EuB₆ (europium hexaboride) (#221)
functional: optB88-vdW
spin moment of Eu: 6.68 μB

Y₂Fe₁₄B (#136)
functional: B3LYP
spin moment of Y: 0.45 μB
spin moment of Fe: 3.08 μB
spin moment of B: 0.30 μB
observed: ordered moment = 2.25 μB (for Fe, 16k2 site, neutron diffraction)

KEuGeS₄ (#4)
functional: vdW-DF2
magnetic moment: 0.9 μB per atom

rock-salt lithium fluoride
functional: HSEsol
computed band gap: 11.7 eV
observed: band gap = 13.6 eV (direct, at zone centre)

delafossite LaCuO₂
functional: RPBE
formation energy: -2.2 eV per atom

Co3S4 (Fd-3m)
functional: PBE
lattice constant a: 9.292 Å
observed: a = 9.42 Å (H1_1 (spinel type), diffraction)

beta-Ti₃Au (#223)
functional: HSEsol
magnetic moment: 0.0 μB per atom

LaCu2 (P6/mmm)
functional: optB88-vdW
lattice constant a: 4.336 Å
lattice constant c: 3.833 Å
observed: a = 4.346, c = 3.807 Å (AlB2 type, X-ray powder diffraction)

Be₄Si₂O₇(OH)₂ (#36)
functional: r2SCAN+D3
isotropic shear modulus: 80.5 GPa
isotropic Young's modulus: 178 GPa
isotropic Poisson's ratio: 0.104
elastic constant C11: 222 GPa
elastic constant C12: 4.8 GPa
elastic constant C13: 23.5 GPa

Ti3AlC2 (P63/mmc)
functional: r2SCAN
volume: 13 Å³ per atom

FeOCl (iron oxychloride) (#59), structure optimized with r2SCAN+rVV10+U
functional: LC-ωPBE
computed least direct gap: 8.13 eV

V₂GeC (#194)
functional: BLYP
isotropic shear modulus: 85.2 GPa
isotropic Young's modulus: 217 GPa
isotropic Poisson's ratio: 0.270
elastic constant C11: 253 GPa
elastic constant C12: 104 GPa
elastic constant C13: 115 GPa

Na2Ti3O7 (P21/m)
functional: MS2
volume: 12 Å³ per atom
observed: volume = 12.16 Å³/atom (diffraction)

barringerite (diiron phosphide)
functional: MS2
isotropic shear modulus: 126 GPa
isotropic Young's modulus: 316 GPa
isotropic Poisson's ratio: 0.258
elastic constant C11: 372 GPa
elastic constant C12: 138 GPa
elastic constant C13: 148 GPa

pyrophanite (manganese titanate)
functional: revPBE+D3
remark: D3 may have made this false
formation energy: -2.4 eV per atom
observed: formation enthalpy = -1359 kJ/mol (hexagonal, 298 K)

1T-zirconium disulfide, structure from r2SCAN with the rVV10 vdW correction
functional: r2SCAN+rVV10 with independent particles and HSE06's gap
electronic permittivity: 8.09
observed: electronic permittivity = 9.23 (in the basal plane, infrared reflectivity)